First-principles data

hybrid DFT (HSE06) run on CdHgZn2Se4 in Pm, No. 6 finished: calculated widest gap near the Fermi level = 1.215 eV, calculated gap between filled and empty levels = 1.215 eV
rVV10 run on Hf2Zr2SSe7 in P3m1, No. 156 finished: calculated widest gap near the Fermi level = 0.368 eV, calculated gap between filled and empty levels = 0.368 eV
DD-RSH-CAM run on SiTe2 in C2/c, No. 15, substitutional Nb impurity at the Si site, 1-in-12 replacement finished: calculated widest gap near the Fermi level = 1.121 eV, calculated gap between filled and empty levels = 1.121 eV, net spin moment of the cell = 1 μB, largest spin moment on one atom = 0.870 μB
DFT (r2SCAN) run on MgZn3S3Te in P3m1 finished: calculated widest gap near the Fermi level = 0.845 eV, calculated gap between filled and empty levels = 0.845 eV
r²SCAN0 run on RbVN2 in Fd-3m, No. 227, substitutional P impurity at the N site, 1-in-16 replacement finished: calculated widest gap near the Fermi level = 1.672 eV, calculated gap between filled and empty levels = 1.672 eV
DD-r²SCANH run on CsCuSe4 in P212121, neutral Cu vacancy, 48-atom cell finished: calculated widest gap near the Fermi level = 0.721 eV, largest spin moment on one atom = 0.096 μB
SCAN+rVV10 run on InAl4P5 in I-4, No. 82, substitutional Se impurity at the P site (next to 4 Al), 1-in-15 replacement finished: calculated widest gap near the Fermi level = 2.023 eV, calculated gap between filled and empty levels = 0.000 eV
DFT (r2SCAN) run on Fr2NaRhF6 in Fm-3m, No. 225, substitutional O impurity at the F site, 1-in-18 replacement finished: calculated widest gap near the Fermi level = 0.934 eV, calculated gap between filled and empty levels = 0.000 eV
hybrid DFT (HSE06) run on LiCa4B3N6 in Im-3m, No. 229, neutral B-site vacancy, 28-atom simulation cell finished: calculated widest gap near the Fermi level = 1.656 eV, calculated gap between filled and empty levels = 0.963 eV, net spin moment of the cell = 1 μB, largest spin moment on one atom = 0.297 μB
r²SCANh run on La5YO9 in P31m, No. 157, substitutional Sr impurity at the La site (7-fold site), 1-in-10 replacement finished: calculated widest gap near the Fermi level = 4.814 eV, net spin moment of the cell = 1 μB, largest spin moment on one atom = 0.110 μB
hybrid DFT (HSE06) run on AgHS in Ama2, No. 40, substitutional Se impurity at the S site, 1-in-8 replacement (remark: doubtful: it relaxed to a cell whose proportions differ from the given one's by over 8%) finished: calculated widest gap near the Fermi level = 1.808 eV, calculated gap between filled and empty levels = 1.808 eV
r²SCAN+rVV10 run on Sc2PbZrO6 in R3, No. 146 finished: calculated widest gap near the Fermi level = 3.613 eV, calculated gap between filled and empty levels = 3.613 eV
hybrid DFT (HSE06) run on KLiBr2 in Cmcm finished: calculated widest gap near the Fermi level = 5.507 eV, calculated gap between filled and empty levels = 5.507 eV
r²SCAN+D3(BJ)-ATM run on Cu2SiO3 in Cmc2_1, No. 36, substitutional Ga impurity at the Si site, 1-in-6 replacement finished: calculated widest gap near the Fermi level = 1.454 eV, calculated gap between filled and empty levels = 0.000 eV
B3PW91 run on chalcopyrite ZnSnAs2 in I-42d, Cd substituting for Zn, 1 in 8 finished: calculated widest gap near the Fermi level = 0.797 eV, calculated gap between filled and empty levels = 0.797 eV; vs expt.: undoped ZnSnAs2 (I-42d): band gap = 0.7 eV (polycrystal, thermal gap from Arrhenius slope of high-temperature conductivity)
hybrid DFT (HSE06) run on SrMgZn2F8 in Cmmm, No. 65 finished: calculated widest gap near the Fermi level = 7.208 eV, calculated gap between filled and empty levels = 7.208 eV